At the GGA-PBEsol level, rhombohedral Nb2Cr3Co in R-3m (remark: without LO-TO splitting) shows a top optical phonon of 368 cm-1.

At the GGA-PBEsol level, trigonal LaIrPoO6 in P312 (remark: without LO-TO splitting) shows a top optical phonon of 652 cm-1.

At the HSE06 hybrid DFT level, trigonal InCuS2 in P3m1 (remark: without LO-TO splitting) shows a top optical phonon of 351 cm-1. As measured, InCuS2 (I-42d) has a highest zone-centre phonon of 328 cm⁻¹ (infrared spectroscopy).

At the r2SCAN meta-GGA level, Sr3YO in Pm-3m (remark: without LO-TO splitting) shows a top optical phonon of 177 cm-1.

At the GGA-PBEsol level, Zr3Ga5 in Pmmm (on the lattice of Ti3Ga5) (remark: without LO-TO splitting) shows a top optical phonon of 310 cm-1.

At the PET-OMAD-S (machine-learned potential) level, orthorhombic Mo2AsP in Pmc2_1 (remark: without LO-TO splitting) shows a top optical phonon of 379 cm-1.

According to GGA-PBEsol, B8 BaO (input structure in space group P63/mmc) (remark: without LO-TO splitting) has a top optical phonon of 427 cm-1. When BaO (Fm-3m) is measured, the highest zone-centre phonon is 146 cm⁻¹ (infrared TO mode).

According to GGA-PBEsol, trigonal BaZnPH in P3m1 (remark: without LO-TO splitting) has a top optical phonon of 1134 cm-1.

According to DFT-LDA, SiSn in P63mc (-1% biaxial strain in the (0001) plane) (remark: without LO-TO splitting) has a top optical phonon of 365 cm-1.

At the r2SCAN meta-GGA level, tetragonal WPtCu in P4/nmm ((110) in-plane biaxial strain of +2%) (remark: without LO-TO splitting) shows a top optical phonon of 218 cm-1.

According to PET-MAD-S 1.6+D3(BJ) (machine-learned potential), InGaTe3 in Cmc21 (remark: without LO-TO splitting) has a top optical phonon of 228 cm-1.

According to GGA-PBEsol, MgVO3 in Cmcm (remark: without LO-TO splitting) has a top optical phonon of 980 cm-1.

According to GGA-PBEsol, MgSbSe2I in C2/m (+0.8% uniaxial strain along [100]) (remark: without LO-TO splitting) has a top optical phonon of 275 cm-1.

At the HSE06 hybrid DFT level, NbTaMo4 in Cmmm (remark: without LO-TO splitting) shows a top optical phonon of 290 cm-1.

According to HSE06 hybrid DFT, tetragonal Ti2Co in I4/mmm (under an applied pressure of 8 GPa) (remark: without LO-TO splitting) has a top optical phonon of 365 cm-1.

According to r2SCAN meta-GGA, SrTa2O6 in P-31m (remark: without LO-TO splitting) has a top optical phonon of 768 cm-1.

At the HSE06 hybrid DFT level, BaB2SiSe6 in P1 (remark: without LO-TO splitting) shows a top optical phonon of 647 cm-1.

According to HSE06 hybrid DFT, tetragonal SrMgAgSn2 in I-4m2 (remark: without LO-TO splitting) has a top optical phonon of 233 cm-1.

At the HSE06 hybrid DFT level, rhombohedral InFeB2O6 in R-3 (remark: not the ground state; without LO-TO splitting) shows a top optical phonon of 1256 cm-1.

At the r2SCAN meta-GGA level, Cs2MoCl4Br2 in I4/mmm (remark: without LO-TO splitting) shows a top optical phonon of 318 cm-1.

At the GGA-PBEsol level, tetragonal Ag4CuAu3Sb4 in I-42m (remark: without LO-TO splitting) shows a top optical phonon of 160 cm-1.

According to HSE06 hybrid DFT, LaPd4Au in Cmmm (remark: without LO-TO splitting) has a top optical phonon of 250 cm-1.

According to GGA-PBEsol, Sr2Ca4TeSe5 in C2 (+2.25% shear strain between [100] and [010]) (remark: without LO-TO splitting) has a top optical phonon of 227 cm-1.

According to GGA-PBEsol, orthorhombic NbMo2Si6 in C222 (+2% biaxial strain in (001), no Poisson relaxation) (remark: without LO-TO splitting) has a top optical phonon of 410 cm-1.